Calculated properties

- Al4GeO8 (space group C2/m): G0W0 from r²SCAN calculated smallest vertical QP gap minus fundamental QP gap (G₀W₀ without e–h interaction) 0.06 eV
- GeMoO4 (space group I4_1md): r2SCAN mean atomic volume 10 Å^3/atom
- CaRh (space group Pm-3m), (221) surface plane: r2SCAN vacuum work function 2.6 eV
- AuCu3-type LuPt3: r2SCAN net magnetic moment μ 0.0 Bohr magnetons per atom
- FeGa6Sn2 (space group Amm2): r2SCAN E_form 0.1 eV atom⁻¹
- NbP (space group I4_1md): HSE06 calculated band gap 0.0 eV; vs measured: band gap 0 eV (a metal, no gap)
- Li2SnTe3 (space group Cc): r2SCAN bulk modulus 22 GPa
- Rb2Te5 (space group C2/m): r²SCAN+rVV10 net magnetic moment μ 0.0 Bohr magnetons per atom
- SrCu2S2 (space group P-3m1): HSE06 calculated E_g (direct) 2.16 eV
- NaGaZrO4 (space group Pmc2_1): r2SCAN mean atomic volume 11 Å^3/atom
- ZrNb2C3 (space group P-3m1), double counting: fixed, bands: r2scan, kelvin: 600: r²SCAN+DMFT at 600 K with a fixed double counting magnetic-ion share of the DMFT DOS at the gap edge where that share is smaller (0 if gapless or if a wide band sets the gap) 0.00 %
- HfFe6Ga6 (space group Immm), (001) surface plane: r2SCAN γ_surf 1.8 J m-2